Q: What does r²SCAN+rVV10 give for a tetragonal CsN3(112)/monoclinic ScTaO4(110) junction?
A: The work of separation (WoS) is 0.583 J/m^2, the shortest interatomic distance across the interface is 2.19 Å and the interface dipole potential step ΔV is -2.01 eV.

Experimentally, MoAl3 (Cm) has a volume of 15.11 Å³/atom (diffraction).
Q: What does r²SCAN give for orthorhombic MoAl3 (Immm, No. 71) (no spin)?
A: The average volume per atom is 14.9 A^3/atom.

Q: What does r²SCAN+rVV10 with HSE06 band edges give for Fm-3m NaCl(100) on Pm-3m CsPbCl3(110), fit 2?
A: The valence band discontinuity ΔE_v (positive if higher in NaCl) is -2.68 eV and the conduction band discontinuity ΔE_c (positive if higher in NaCl) is 2.46 eV.

Q: What does dielectric-dependent PBE0 give for GaN with an a-Ta0.6Al0.4O1.8N0.2 overlayer (remark: a learned potential made the glass)?
A: The computed electronic band gap of the insulating layer is 5.46 eV.